DFT results

[DFT-LDA] orthorhombic AlB3P4 (Imm2) (remark: doubtful: it includes the strain energy of another functional's geometry): energy of formation = 0.23 eV per atom
[DFT-LDA] trigonal In3NP2 (P3m1): energy of formation = -0.06 eV per atom
[r²SCAN] orthorhombic TiTaC2 (Pmmn), +1.6% uniaxial strain along [100]: volume = 10.8 Å³ per atom
[r2SCAN+rVV10] hexagonal BN (boron nitride) (P-6m2): bulk modulus = 146 GPa [experiment: BN (zinc blende, F-43m): bulk modulus = 400 GPa (Brillouin scattering)]
[MACE-MPA-0 (machine-learned potential)] orthorhombic CaCuOS (Cmcm) (remark: doubtful: it relaxed to a cell whose proportions differ from the given one's by over 8%): lowest optical phonon at the zone centre (negative if imaginary) = -47.10 cm⁻¹
[GGA-PBEsol] rhombohedral LiAc4HgGe2 (R-3m), +2% uniaxial strain along [0001]: theoretical band gap = 0.00 eV
[GGA-PBEsol] trigonal Zn6SSe3Te2 (P3m1): mean electron mass = 0.10 electron masses
[DFT-LDA] tetragonal Sn2GeC (P-4m2), at 6 GPa: theoretical band gap = 0.00 eV
[PET-OMat-S (machine-learned potential)] monoclinic Sn4GeSi7 (Cm), +2% uniaxial strain along [010]: volume = 25.7 Å³ per atom
[SevenNet-l3i5 (machine-learned potential)] orthorhombic Ru2NiSi6 (Immm) (remark: without LO-TO splitting): top optical phonon = 428 cm⁻¹
[GGA-PBE] cubic Ni (nickel) (Fm-3m): volume = 10.9 Å³ per atom [experiment: volume = 10.94 Å³/atom (diffraction)]
[GGA-PBE] hexagonal CaMg14Nb (P-6m2): density of states within about 0.4 eV of the Fermi level = 0.614 states/eV per atom
[HSE06@PBE] AsI3, sheet, +1% biaxial strain in its plane: theoretical band gap = 2.92 eV
[PBE+D3(BJ)] trigonal In3GaSe3S (P3m1), -1.5% biaxial strain in the (0001) plane: strain normal to the (0001) plane = 0.898 %
[GGA-PBE] hexagonal Pt2Si (diplatinum silicide) (P6_3/mmc): density of states within about 0.2 eV of the Fermi level = 0.414 states/eV per atom
[GGA-PBEsol] hexagonal InScO3 (P6_3/mmc): volume = 12.8 Å³ per atom